At the r2SCAN+rVV10 level, Ni7SrC32O32 (R3) shows a ΔH_f of -0.62 eV atom⁻¹.

According to r2SCAN, Ti3S (Cmcm) (no spin) has a ΔH_f of -0.92 eV atom⁻¹.

At the r2SCAN+rVV10 level, Zn7AgSr2 (Amm2) shows a ΔH_f of -0.22 eV atom⁻¹.

According to r2SCAN, GaTcSi (I4/mmm) has a ΔH_f of -0.40 eV atom⁻¹.

According to r2SCAN, YMgAl (P-62m) has a ΔH_f of -0.37 eV atom⁻¹.

At the r2SCAN level, BaTm2S4 (Pnma) shows a ΔH_f of -2.49 eV atom⁻¹.

At the r2SCAN level, Nb2B5 (C2/c) shows a ΔH_f of -0.62 eV atom⁻¹.

At the r2SCAN level, NiNa2P2 (Cmcm) shows a ΔH_f of -0.53 eV atom⁻¹.

According to r2SCAN+rVV10, BaPb2Br6 (P-31m) has a ΔH_f of -1.48 eV atom⁻¹.

According to r2SCAN, InGa3O6 (Cm) has a ΔH_f of -1.99 eV atom⁻¹.

According to r2SCAN, Ti4YN4 (I4/m) has a ΔH_f of -1.71 eV atom⁻¹.

According to r2SCAN, WSr3N3 (P63/m) has a ΔH_f of -0.97 eV atom⁻¹.

According to r2SCAN, Zr6C2O (Pnnm) has a ΔH_f of -1.10 eV atom⁻¹.

According to r2SCAN+rVV10, VSr2N3 (C2/c) has a ΔH_f of -1.41 eV atom⁻¹.

At the r2SCAN+rVV10 level, Li4Ir (P4/mcc) shows a ΔH_f of -0.03 eV atom⁻¹.

At the r2SCAN level, VNi15Al4 (R-3m) shows a ΔH_f of -0.39 eV atom⁻¹.

According to HSE06, Cu2MgSiSe4 (I-4) (no spin) has a ΔH_f of -0.68 eV atom⁻¹.

According to r2SCAN, Y3SiO (Pnma) has a ΔH_f of -1.63 eV atom⁻¹.

According to HSE06, gallium vanadate (P2/c) has a ΔH_f of -2.12 eV atom⁻¹.

According to HSEsol, Al16MgPb7Te32 (I422) has a ΔH_f of -0.53 eV atom⁻¹.

At the r2SCAN level, AlTaHfC (P63mc) shows a ΔH_f of -0.70 eV atom⁻¹.

According to r2SCAN, C14 ZrAl2 (P63/mmc) has a ΔH_f of -0.61 eV atom⁻¹. In the lab, it shows a formation enthalpy of -147 kJ/mol (298.15 K, value recommended from a review of earlier thermodynamic measurements).

According to r2SCAN+rVV10, L10 GaTi has a ΔH_f of -0.55 eV atom⁻¹.

According to r2SCAN, AlFeSi2 (Cmcm) has a ΔH_f of -0.15 eV atom⁻¹.